Computed values

| Compound | Space group | System | Functional | Volume per atom [A^3/atom] | measured |
|---|---|---|---|---|---|
| yttrium orthoaluminate | R3 | - | MACE-MPA-0 (machine-learned potential) | 11.8 | YAlO3 (P63/mmc): volume 12.34 Å³/atom (diffraction) |
| In2Al4N3Sb3 | P3m1 | at 4 GPa | r²SCAN+rVV10 | 17.7 | - |
| Ga2SeS | R3m | - | PBE+D3(BJ) | 22.9 | - |
| SnSi3C4 | P-43m | - | DFT-PBE | 11.8 | - |
| TiSi3O8 | P2/m | - | DFT-PBE | 8.7 | - |
| RuPd2Ir3Si3 | Amm2 | - | DFT-r2SCAN | 14.2 | - |
| V6SiAs | Pm-3 | -1.5% uniaxial strain along [001] | PET-OMAD-S (machine-learned potential) | 12.6 | - |
| HfWN2 | Cm | - | PET-OMAD-S (machine-learned potential) | 10.8 | - |
| Cd2Zr2P3Cl3 | C2/m | +1% uniaxial strain along [001] | PET-OMAD-S+D3(BJ) (machine-learned potential) | 21.1 | - |
| TiSiO4 | F-43m | - | DFT-r2SCAN | 20.5 | - |
| InGa4YN6 | P3m1 | -1% biaxial strain in the (0001) plane | DFT-PBEsol | 12.9 | - |
| Ge2ZrNbO6 | Pmm2 | - | SevenNet-l3i5 (machine-learned potential) | 14.4 | - |
| L11 NiCu | - | - | DFT-PBEsol | 10.8 | - |
| Cd2SeTe | R3m | - | DFT (LDA) | 30.5 | - |
| Na2PdBr3Cl | Amm2 | - | SevenNet-l3i5 (machine-learned potential) | 28.3 | - |
| Pb3Si | P6_3mc | - | PET-OMat-S (machine-learned potential) | 36.7 | - |